First-principles data

formula; symmetry; system; theory; remark; result; measured
Y3Fe2Hg; No. 123; -; PET-OMat-S (machine-learned potential); "not the ground state; without LO-TO splitting"; highest phonon wavenumber at q = 0 (without LO–TO splitting) 174 cm^-1; -
NiAu3; No. 123; -; DFT (r2SCAN); -; "cell parameter a 2.921 angstrom; lattice constant c 7.375 angstrom; density ρ 17.15 g/cc; ⟨d_NN⟩ 2.701 angstrom; minimum pair distance r_min around Au sites 2.630 angstrom"; -
Rb4AuI3; Cmmm; at 2 GPa; DFT-PBEsol; -; volume per atom 41.0 Å³/atom; -
NiCr; No. 51; -; BEEF-vdW; -; computed electronic band gap 0.00 eV; -
Mg2Y6GaSi3; No. 107; -; DFT (r2SCAN); -; "density of states within about 0.4 eV of the Fermi energy 0.718 states/eV per atom; highest zone-center phonon frequency of the computed cell 244.1 cm^-1"; -
BeZn3Te4; No. 215; +3% (001) biaxial strain, out-of-plane dimension fixed; CAM-B3LYP; -; computed electronic band gap 4.67 eV; -
stannite Cu2ZnSiTe4; No. 121; at p = 6 GPa; hybrid DFT (HSE06); -; lowest q = 0 optical phonon frequency ν_opt (minus sign if imaginary) 45.52 cm^-1; -
Y2Pd2O5; No. 84; -; SCAN+rVV10; -; ΔH_f -2.56 eV/atom; -
Ni3Sn2Pb; No. 155; -; hybrid DFT (HSE06); -; volume per atom 17.4 Å³/atom; -
MgGa2Se3Te; No. 1; -; TASK; -; computed electronic band gap 3.10 eV; -
macedonite (lead titanate); -; under +3.6% shear between [100] and [001]; hybrid DFT (HSE06); -; computed minimum direct band gap 3.888 eV; -
GeBi2Te4; No. 166; -0.5% uniaxial deformation along [0001]; DD-PBE0+SOC; doubtful: the gap is so narrow that the bands may be crossed or inverted; computed minimum direct band gap 0.062 eV; unstrained GeBi2Te4 (R-3m): band gap = 0.2 eV
Ti2YS; No. 160; using the Ti2InS cell parameters; DFT-PBEsol; without LO-TO splitting; highest phonon wavenumber at q = 0 (without LO–TO splitting) 470 cm^-1; -
GaBP2; No. 115; -; optPBE-vdW; -; electron effective mass 0.26 m_0; -
Ti2ZrZn; No. 99; -; MACE-MPA-0 (machine-learned potential); -; bulk modulus B 100 GPa; -
ZnMoN2; No. 186; -; AM05; -; density of states within about 0.2 eV of the Fermi energy 0.032 states/eV per atom; -